Calculated properties

PBEsol run on hexagonal diplatinum silicide, +3% uniaxial strain along [1-100], other dimensions held finished: N(E) within ~0.2 eV of EF = 0.201 states/eV per atom, strain energy Es = 10.13 meV atom⁻¹, uniaxial stress (tension positive) = 7.258 GPa
mBJ run on tetragonal GeSiO4 (space group #119) finished: harmonic average of the effective mass of holes over crystal directions = 2.829 mₑ
PET-OMat-S (machine-learned potential) run on orthorhombic AlCu3 (space group #59), -2% biaxial strain in the (001) plane finished: atomic volume = 12.1 A^3/atom
PBEsol run on tetragonal Ruddlesden-Popper Hf2Sr3O7, -2% uniaxial strain along [110] finished: me* = 0.49 mₑ
PBEsol run on rhombohedral ZrCrCN (space group #160), -1.5% biaxial strain in the (0001) plane (remark: not the ground state) finished: cell length a = 3.095 angstrom, cell length c = 14.74 angstrom, D_calc = 6.894 g/cm³, average nearest-neighbour interatomic distance = 2.118 angstrom, shortest C–neighbor distance in the first coordination shell = 2.056 angstrom, maximum first-shell bond length around carbon = 2.270 angstrom
PBE run on HfSi (space group Cmmm), on the lattice of TiSi finished: N(E) within ~0.2 eV of EF = 0.321 states/eV per atom
LDA run on GeSi2O6 (space group C222), at 12 GPa finished: atomic volume = 12.6 A^3/atom
PBEsol run on sphalerite zinc telluride, +2.4% biaxial strain in the (001) plane (remark: without LO-TO splitting) finished: highest Γ-point phonon frequency = 175 cm^-1 [experimental value: unstrained ZnTe (zinc blende, F-43m): highest zone-centre phonon = 177 cm⁻¹ (single crystal, 300 K, off-resonance Raman)]
BLYP run on orthorhombic GaAl2PAs2 (space group #71), at 2 GPa finished: computed E_gap = 0.00 eV
PBE run on InAlAsN (space group Pmm2), -1.5% biaxial strain in the (001) plane finished: maximum first-shell bond length around aluminum = 1.897 angstrom, out-of-plane strain normal to (001) = 1.533 %
PBE run on rhombohedral Sn4AgAu3 (space group #146) finished: atomic volume = 22.9 A^3/atom
PBEsol run on HgAl2Te4 (space group I-4) finished: ΔEf = -0.34 eV atom⁻¹
PBEsol run on TaNbGe2 (space group R-3m) finished: N(E) within ~0.2 eV of EF = 0.648 states/eV per atom, mean Fermi speed = 4.650 10⁵ m/s
PBE run on orthorhombic GaCo4Ge3 (space group #26), at 1.5 GPa finished: N(E) within ~0.4 eV of EF = 0.827 states/eV per atom
SevenNet-l3i5 (machine-learned potential) run on trigonal InAuSeTe (space group #156) finished: ΔEf = -0.22 eV atom⁻¹
PBEsol run on rhombohedral V2Al3As3 (space group #155), spins ferromagnetic finished: cell length a = 6.843 angstrom, cell length c = 9.058 angstrom, D_calc = 5.528 g/cm³, average nearest-neighbour interatomic distance = 2.543 angstrom
PBE+D3(BJ) run on β-magnesium pyrophosphate (space group #12), +1.6% biaxial strain in the (001) plane, other dimensions held finished: harmonic average of the effective mass of holes over crystal directions = 2.233 mₑ
PBE+D3(BJ) run on monoclinic PtZrS4 (space group #10), on the lattice of TiPtS4 finished: min. optical phonon freq. at Γ (imag. as negative) = -122.9 cm^-1
PET-MAD-S 1.6+D3(BJ) (machine-learned potential) run on rhombohedral TaBiCs4Cl12 (space group #166), +1% biaxial strain in the (0001) plane, other dimensions held finished: strain energy Es = 0.506 meV atom⁻¹, mean biaxial stress (tension positive) = 0.247 GPa
r2SCAN run on orthorhombic TiTlOSe (space group #25) (remark: doubtful: it includes the strain energy of another functional's geometry) finished: ΔEf = -1.45 eV atom⁻¹
PBE run on orthorhombic SnNb2Ba3O9 (space group #65) finished: ΔEf = -2.59 eV atom⁻¹
PBE+D3(BJ) run on monoclinic Al4PAsSb2 (space group #8), +2% biaxial strain in the (100) plane finished: computed smallest valence-to-conduction band gap at the same k-point = 0.400 eV
GFN1-xTB (tight binding) run on hexagonal cobalt disilicide (space group #191) finished: atomic volume = 13.3 A^3/atom [experimental value: CoSi2 (Fm-3m): volume = 12.87 Å³/atom (diffraction)]
GFN1-xTB (tight binding) run on tetragonal GeSi5N8 (space group #82) finished: computed E_gap = 3.73 eV